Calculated properties

ilmenite (TiFeO3), sheared by +4.5% between the [1-100] and [0001] axes
functional: GGA-PBEsol
magnetic moment: 0.80 μB per atom

CrHf4NbN6 (P-3m1)
functional: PET-OMat-S (machine-learned potential)
compression modulus: 253 GPa

orthorhombic C1 Si1 (I212121)
functional: PET-OMat-S (machine-learned potential)
compression modulus: 179 GPa
measured: C1 Si1 (phase not stated): bulk modulus = 230.2 GPa (Birch-Murnaghan fit to 68.4 GPa with K0' = 4, diamond anvil cell compression)

SiO2 (Ima2)
functional: LAK
theoretical direct gap Eg,dir: 6.433 eV
measured: SiO2 (P42/mnm): optical gap = 8.75 eV (single crystal, 290 K, optical absorption threshold)

InGaSe2, sheet, +0.75% biaxial strain in its plane
functional: GGA-PBE
remark: doubtful
E_vac − E_VBM: 5.91 eV

orthorhombic Mg1 O3 Zn2 (Cmc21)
functional: HSE06@PBE
theoretical direct gap Eg,dir: 3.452 eV
measured: Mg1 O3 Zn2 (alloy, P63mc): band gap = 3.99 eV (film, optical transmission)

β-TaNO (P21/c), -0.8% biaxial strain in the (010) plane
functional: DFT-LDA
maximum first-shell bond length around nitrogen: 2.124 Å
(010) out-of-plane strain: 0.583 %

orthorhombic F2 O4 W1 Zr1 (Pmmm)
functional: PET-OMAD-S (machine-learned potential)
remark: without LO-TO splitting
highest optical phonon frequency at Γ: 943 1/cm

Mo3Ir (Pm-3n), +1.5% biaxial strain in the (110) plane, other dimensions held
functional: PET-OMat-S (machine-learned potential)
strain energy per atom: 12.03 meV atom⁻¹
average in-plane normal stress (+ tensile, − compressive): 8.032 GPa

ZrTiPt2Si4 (Pm)
functional: PET-MAD-S 1.6 (machine-learned potential)
remark: without LO-TO splitting
highest optical phonon frequency at Γ: 384 1/cm

monoclinic Ge3 Pd4 Si1 (Pm), under an applied pressure of 10 GPa
functional: r²SCAN
atomic volume: 14.9 Å3/atom

trigonal Au2 In3 Ni2 Sn3 (P3m1), biaxial ε∥ = +1.6%, (10-10) plane
functional: rSCAN
theoretical electronic band gap: 0.00 eV

orthorhombic B1 Ga1 N2 (Aem2)
functional: r²SCAN+rVV10
lattice parameter a: 5.811 Å
lattice parameter b: 6.117 Å
c lattice constant: 4.792 Å
D_calc: 4.232 g/cm^3
mean NN distance: 1.552 Å

monoclinic Cr5 Li4 O16 Sn3 (Cm)
functional: r²SCAN
magnetic moment: 0.50 μB per atom

HfTi3C2N2 (Pmm2), +3% uniaxial strain along [010]
functional: PET-OMAD-S (machine-learned potential)
strain energy per atom: 13.71 meV atom⁻¹
axial stress under uniaxial loading (tensile positive): 13.63 GPa

NaAgF2 (P4/mmm)
functional: r²SCAN
effective mass of electrons: 0.47 m_e

Mg4CdS5 (R3m)
functional: PBE+D3(BJ)
ΔEf: -1.35 eV/atom

Sn2Ge5Si (I-42m), +2% biaxial strain in the (001) plane
functional: DFT-LDA
atomic volume: 24.7 Å3/atom

monoclinic Co2 Fe1 Ni3 (P2/m), biaxial ε∥ = +1.5%, (001) plane
functional: MACE-MPA-0 (machine-learned potential)
strain energy per atom: 6.337 meV atom⁻¹
average in-plane normal stress (+ tensile, − compressive): 5.863 GPa

hexagonal Cs3 F9 Mn2 (P63/mmc)
functional: PBE+U
largest local magnetic moment (spin contribution): 3.960 μB

TiGe (P63/mmc)
functional: MACE-MPA-0 (machine-learned potential)
remark: without LO-TO splitting
highest optical phonon frequency at Γ: 282 1/cm

tetragonal Mo1 N2 Zr1 (P4/mmm), in the unit cell of HfZrN2
functional: GGA-PBEsol
elastic modulus C13: 110.5 GPa
elastic modulus C33: 461.2 GPa
elastic modulus C44: 83.07 GPa
Poisson's ratio (Hill): 0.317
aggregate compressional wave velocity VP: 6.755 km/s
transverse acoustic velocity vT in polycrystalline form: 3.499 km/s

rutile HfO2 (P42/mnm)
functional: GGA-PBEsol
ε∞ (isotropic average): 4.723
directionally averaged long-wavelength refractive index: 2.173
birefringence Δn (ne − no): 0.134
measured: HfO2 (phase not stated): electronic permittivity = 4 (from refractive index squared), refractive index = 1.95 (infrared)

monoclinic Cd2 S1 Se1 (Cc)
functional: PBE+D3(BJ)
ΔEf: -0.61 eV/atom